DFT results

Calculations on $\mathrm{Mg_{Li}}$ in AlLiPI in R3m (site fraction 1/7) with PBE+D3 (remark: doubtful: it includes the strain energy of another functional's geometry) yield a substitution energy of -0.56 eV.
With PBEsol, we obtain for $\mathrm{Sb_{Si}}$ in Y$_3$Si$_2$I in P-3m1 (site fraction 1/8) a length of lattice vector a of 4.184 angstrom, a unit cell dimension c of 10.57 angstrom, an average distance from the dopant site to its 6 nearest neighbors of 2.974 angstrom and a relative variation of the volume per atom of 1.946 %.
With LDA, we obtain for ordered In<sub>0.6</sub>Al<sub>0.2</sub>Ga<sub>0.2</sub>As<sub>0.2</sub>Sb<sub>0.8</sub> in Cm, monoclinic a heat of formation of -0.15 eV per atom.
Calculations on neutral $\mathrm{v_{Se}}$ in ThGeSe in I4/mmm (30-atom supercell, elemental reference states) with LAK (remark: doubtful: it includes the strain energy of another functional's geometry) yield an energy of formation of 4.05 eV.
With r2SCAN, we obtain for a neutral Ga vacancy in delafossite CuGaO2 in R-3m (28-atom cell) a mean outward displacement of first-shell atoms from the defect site of 0.202 angstrom and a maximum atomic displacement in the host lattice of 0.202 angstrom.
Calculations on Ga$_4$PAs$_2$Sb in P-42m with PET-OMat-S (machine-learned potential) yield an average volume per atom of 24.6 Å^3/atom.
With PBE+D3, we obtain for As substituting for Si (next to 3 C) in CSi3 in R3m (1 in 21) (remark: doubtful: it includes the strain energy of another functional's geometry) a substitution energy of 1.05 eV.
Calculations on CaBGeP(100) in P4/nmm (8.0 Å slab) with LDA yield a work function Φ of 3.93 eV.
With HSE06@PBE, we obtain for neutral $\mathrm{v_{O}}$ (next to 1 Ge) in Sn$_2$GeSiO$_8$ in C2 (24-atom host supercell) a calculated largest E$_g$ near the Fermi energy of 2.306 eV and a calculated energy gap between occupied and unoccupied states of 2.306 eV.
Calculations on Pd$_2$GeSi(010) in Pmc2$_1$ (18.5 Å slab) with PBE (remark: doubtful: it includes the strain energy of another functional's geometry) yield a specific surface energy of 1.42 J m⁻².
With PBE+D3(BJ), we obtain for a sheet of ReSSe in P-3m1 (3 layers) a cleavage energy of 0.68 J m⁻².
Calculations on a freestanding sheet of TaHfSe$_4$ in P2/m (1L nanosheet) with LDA yield a work function Φ of 4.95 eV.
Calculations on TaTiSi$_4$(110) in F222 (6.3 Å slab) with PBE yield an electronic DOS in a window of about ±0.2 eV centered on the Fermi energy of 0.666 states/eV per atom.
Calculations on Hg$_3$Cd$_2$MgS$_6$ in Cm with PET-OMAD-S (machine-learned potential) yield a heat of formation of -0.54 eV per atom.
Calculations on AlGa$_3$N$_4$(010) in Cm (7.9 Å slab) with MACE-MPA-0+D3(BJ) (machine-learned potential) yield a specific surface energy of 2.12 J m⁻².
Calculations on trirutile magnesium tantalate(100) (4.7 Å slab) with LDA (remark: doubtful: it includes the strain energy of another functional's geometry) yield a specific surface energy of 1.41 J m⁻².
Calculations on neutral $\mathrm{v_{Si}}$ (next to 1 Ge, 1 Si and 4 Ti) in TiHfSi$_3$Ge in Cm (24-atom host supercell) with BLYP yield an electronic DOS in a window of about ±0.4 eV centered on the Fermi energy of 0.315 states/eV per atom.
Calculations on neutral $\mathrm{H_{i}}$ in zincblende zinc sulfide in F-43m (32-atom host supercell) with LDA yield a maximum atomic displacement in the host lattice of 0.579 angstrom.
With PBE+D3(BJ), we obtain for a freestanding sheet of Pt$_2$Se$_3$Te in P3m1 (2-layer) (remark: doubtful) a work function Φ of 5.14 eV.
Calculations on CoCu in C2/m with PBE yield a minimum atomic pair distance r$_{min}$ of 2.448 angstrom.
With LDA, we obtain for a neutral S vacancy in Hg2SO4 in P2/c (28-atom cell, from the pure elements) (remark: doubtful: it includes the strain energy of another functional's geometry) an energy of formation of 8.59 eV.
With PET-OMat-S (machine-learned potential), we obtain for Ni$_3$Bi$_3$S$_8$ in R-3m a c$_{44}$ of 21.91 GPa and a highest Γ-point phonon frequency of the simulation cell of 320.8 cm^-1.
With PBE, we obtain for Ga$_4$PtRhLi$_2$(10-10) in R-3m (5.0 Å slab) an electronic DOS in a window of about ±0.2 eV centered on the Fermi energy of 0.432 states/eV per atom.
With PBEsol, we obtain for neutral $\mathrm{v_{O}}$ (next to 1 Cu and 1 La) in CuLaSrO$_4$ in I4mm (35-atom host supercell) a mean outward displacement of first-shell atoms from the defect site of 0.074 angstrom and a maximum atomic displacement in the host lattice of 0.176 angstrom.
With PBEsol, we obtain for $\mathrm{Zr_{Li}}$ in Mg$_7$Li in P-6m2 (16.7% Zr doping) (remark: doubtful: differences from other cells or methods may come from unequal k-meshes, smearings or other settings) an electronic DOS in a window of about ±0.4 eV centered on the Fermi energy of 0.460 states/eV per atom.
With LDA, we obtain for SrBaTe$_2$O$_6$ in Pm an electron effective mass m* of 1.49 m_e.
Calculations on $\mathrm{Sn_{Sb}}$ in stibiocolumbite (SbNbO$_4$) (25% Sn doping) with MS2 yield a M$_{tot}$ per cell of 1 μ_B and a maximum atom-resolved spin moment of 0.402 μ_B.
Calculations on neutral $\mathrm{v_{S}}$ (site 2 of 4) in MoW$_2$NbS$_8$ in P-6m2 (36-atom supercell, elemental reference states) with PBE+D3(BJ) yield an energy of formation of 2.90 eV.
With revPBE, we obtain for fcc palladium (remark: doubtful) an electronic DOS in a window of about ±0.4 eV centered on the Fermi energy of 1.577 states/eV per atom.
With PET-OMAD-S (machine-learned potential), we obtain for PtPdGe$_2$(100) in Pmn2$_1$ (7.3 Å slab) a specific surface energy of 1.34 J m⁻².
With PBEsol+U, we obtain for thallium metavanadate in R-3 a calculated energy gap of 1.51 eV.
Calculations on the (110) surface of tetragonal LaC2 in I4/mmm (11.0 Å film) with PBE yield a calculated energy gap of 0.00 eV. When bulk LaC2 (I4/mmm) is measured, the band gap is 0 eV (a metal, no gap).